First-principles data

According to r2SCAN, Pb<sub>3</sub>Ta<sub>2</sub>O<sub>8</sub> (R-3m, No. 166) (constrained to the Ba<sub>3</sub>Ta<sub>2</sub>O<sub>8</sub> lattice) has a frequency of the lowest Γ-point optical mode (negative values denote imaginary frequencies) of -55.12 cm-1.
At the mBEEF level, La2ScGe2 (Immm) shows a volume per atom of 26 Å^3/atom.
At the HSE06 level, HfZrTiN<sub>3</sub> (P3m1, No. 156) shows a D(E) averaged from about 0.2 eV below to about 0.2 eV above E<sub>F</sub> of 0.295 states/eV per atom.
At the HSE06 level, V<sub>2</sub>NbSb (Ama2, No. 40) shows a D(E) averaged from about 0.2 eV below to about 0.2 eV above E<sub>F</sub> of 0.246 states/eV per atom.
According to r2SCAN, HfTi2O6 (C2) has a mean separation ⟨d⟩ between hafnium and its 6 closest neighbors of 2.073 Å and a mean separation ⟨d⟩ between titanium and its 6 closest neighbors of 1.968 Å.
According to PBEsol, Mn3Ag3O4 (R-3m) (remark: not the ground state) has a D(E) averaged from about 0.2 eV below to about 0.2 eV above E<sub>F</sub> of 0.362 states/eV per atom, a spin polarisation in the vicinity of the Fermi level of -72.12 %, a c<sub>11</sub> of 45.37 GPa, a c<sub>12</sub> of 43.79 GPa, a c<sub>13</sub> of 27.55 GPa and a c<sub>33</sub> of 62.99 GPa.
At the BLYP level, Ti<sub>6</sub>Al<sub>3</sub>CN<sub>2</sub> (Cm, No. 8) (remark: doubtful: it includes the strain energy of another functional's geometry) shows a mixing energy relative to Ti<sub>2</sub>AlN and Ti<sub>2</sub>AlC in the R3m structure of -7.721 meV per atom.
At the HISS level, HgCd<sub>2</sub>Sn<sub>2</sub>Te<sub>5</sub> (Imm2, No. 44) shows a volume per atom of 29 Å^3/atom.
According to PBEsol, Ba<sub>3</sub>InO (Pm-3m, No. 221) (remark: without LO-TO splitting) has a top zone-centre optical mode of 146 cm-1.
According to HSE06, ScRhS (F-43m, No. 216) has a computed E<sub>g</sub> (direct) of 0.351 eV and a directionally averaged hole effective mass (harmonic mean) of 0.188 m_0.
According to r2SCAN, YGe (P2<sub>1</sub>/m, No. 11) has a D(E) averaged from about 0.4 eV below to about 0.4 eV above E<sub>F</sub> of 0.467 states/eV per atom and a highest phonon frequency at q = 0 for the cell used in the calculation of 209.0 cm-1.
According to PBEsol, VRhPtZn (I-4m2, No. 119) (remark: doubtful: it relaxed to a cell whose proportions differ from the given one's by over 8%) has a magnetic moment per atom of 0.1 μB per atom.
According to LDA, Sn<sub>5</sub>PbC<sub>4</sub>Ge<sub>2</sub> (P1, No. 1) has a formation enthalpy of 0.8 eV atom⁻¹.
According to r2SCAN, ordered InTe<sub>0.5</sub>S<sub>0.5</sub> (Pmn2<sub>1</sub>, No. 31) (uniaxial strain ε = +1% along [001]) has a frequency of the lowest Γ-point optical mode (negative values denote imaginary frequencies) of 35.00 cm-1, a direction-averaged optical dielectric constant of 10.02 and a n<sub>∞</sub> (orientational average) of 3.165.
According to MACE-MPA-0 (machine-learned potential), LiAgS (Cmme, No. 67) has a formation enthalpy of -0.7 eV atom⁻¹.
At the r2SCAN level, TiIrRh<sub>2</sub> (P4/mmm, No. 123) shows a D(E) averaged from about 0.4 eV below to about 0.4 eV above E<sub>F</sub> of 0.790 states/eV per atom and a highest phonon frequency at q = 0 for the cell used in the calculation of 263.9 cm-1.
At the PBEsol level, Ti<sub>2</sub>PdAl<sub>3</sub> (R-3m, No. 166) shows a formation enthalpy of -0.6 eV atom⁻¹.
According to HSE06, NiAgZn5 (P4/mmm) (remark: doubtful: it includes the strain energy of another functional's geometry) has a formation enthalpy of 0.0 eV atom⁻¹.
According to r2SCAN, CaAu<sub>2</sub>AgZn<sub>2</sub> (P-3m1, No. 164) (-3% (0001) biaxial strain, out-of-plane dimension fixed) (remark: without LO-TO splitting) has a top zone-centre optical mode of 213 cm-1.
At the HSE06 level, MgScCuZn (F-43m, No. 216) shows a D(E) averaged from about 0.2 eV below to about 0.2 eV above E<sub>F</sub> of 0.429 states/eV per atom and a mean magnitude of the group velocity on the Fermi surface of 6.372 10⁵ m/s.
According to rVV10, NbReSe2Te2 (P3m1) has a spin polarisation in the vicinity of the Fermi level of 4.88 %.
According to LDA, L12 NbRu<sub>3</sub> (uniaxial strain ε = +2% along [001]) has a frequency of the lowest Γ-point optical mode (negative values denote imaginary frequencies) of 140.2 cm-1.
At the TM level, Nb<sub>3</sub>Rh (Pm-3n, No. 223) shows a volume per atom of 17 Å^3/atom. Measurements on it find a volume of 16.73 Å³/atom (diffraction).
At the PET-OMat-S (machine-learned potential) level, triclinic RbLi2BiBr3Cl3 (P1) shows a volume per atom of 33 Å^3/atom.